trigonal ordered In₀.₂₅Ga₀.₅Al₀.₂₅As (space group P3m1, #156); HSE06; computed direct gap E_g,dir 1.037 eV
monoclinic Pb₂BiSbSe₅ (space group Cm, #8), using the Sn₂BiSbSe₅ cell parameters; HSE06; computed direct gap E_g,dir 0.725 eV
BaCdB2O5 (space group C2), on the lattice of BaMgB2O5; sX-LDA; computed direct gap E_g,dir 4.758 eV
tetragonal Cs₂TlVSe₄ (space group I4̄2m, #121), uniaxially strained by -1.5% along [110]; HSE06; computed direct gap E_g,dir 2.579 eV
cubic Sr₆ZrSe₈ (space group Fm3̄m, #225), using the Ca₆ZrSe₈ cell parameters; DSH; computed direct gap E_g,dir 3.089 eV
monoclinic ordered Sr₀.₅Ca₀.₅GeSe₂ (space group P2/m, #10), biaxially strained by -2.4% in the (001) plane; HSE06; computed direct gap E_g,dir 2.063 eV
orthorhombic CaO₂ (space group Cmcm, #63), biaxially strained by -1.5% in the (001) plane; PBEsol; computed direct gap E_g,dir 2.940 eV
orthorhombic Hf₂N₂Te (space group Immm, #71); HSE06; computed direct gap E_g,dir 1.566 eV
trigonal RaPbSO₆ (space group P312, #149); r²SCAN; computed direct gap E_g,dir 1.879 eV
tetragonal Li₇O₂Cl₃ (space group I4/mmm, #139); vdW-DF3-opt1; computed direct gap E_g,dir 5.275 eV
monoclinic MgSiN₂ (space group Cm, #8); r2SCAN0; computed direct gap E_g,dir 4.910 eV [observed: MgSiN2 (Pna21): smallest direct gap 6.35 eV (film, optical transmittance)]
tetragonal Ga₂Te₃ (space group I4₁md, #109); WC; computed direct gap E_g,dir 1.045 eV
orthorhombic Cu₃TaSe₂Te₂ (space group Cmm2, #35); GW (G0W0 from r2SCAN); computed direct gap E_g,dir 2.334 eV
tetragonal Cs₂PoBrCl₅ (space group I4mm, #107), +3% biaxial strain parallel to (100), zero out-of-plane strain; PBEsol; computed direct gap E_g,dir 3.315 eV
cubic ordered In₀.₂₅Al₀.₇₅As (space group P4̄3m, #215), uniaxially strained by -1.6% along [001]; LDA; computed direct gap E_g,dir 1.123 eV
tetragonal Sr₂SnO₃F₂ (space group P4/nmm, #129); HLE17; computed direct gap E_g,dir 3.053 eV
wurtzite ZnTe (space group P63mc), +3% biaxial strain in the (11-20) plane, other dimensions held; HLE17; computed direct gap E_g,dir 1.447 eV [observed: ZnTe (P63mc): band gap 2.3 eV (nanostructure, micro-photoluminescence of single nanowires at room temperature)]
Mg4ZnCdS6 (space group C2/m), at 15 GPa; HSE06; computed direct gap E_g,dir 2.858 eV
rhombohedral COTe (space group R3m, #160); rev-vdW-DF2; computed direct gap E_g,dir 2.839 eV
orthorhombic ordered In₀.₂₅Al₀.₇₅P₀.₇₅As₀.₂₅ (space group Amm2, #38), under an applied pressure of 0.5 GPa; DD-RSH-CAM; computed direct gap E_g,dir 1.820 eV
orthorhombic SBr (space group Aea2, #41), under an applied pressure of 2 GPa; HISS+SOC; computed direct gap E_g,dir 3.648 eV
cubic LiScNiSn (space group F4̄3m, #216); PBEsol; computed direct gap E_g,dir 0.923 eV
orthorhombic La₄O₄TeS (space group Cmmm, #65); PBEsol; computed direct gap E_g,dir 2.392 eV
orthorhombic Ba₂SrZnS₄ (space group Cmmm, #65); GW (G0W0 from r2SCAN); computed direct gap E_g,dir 2.599 eV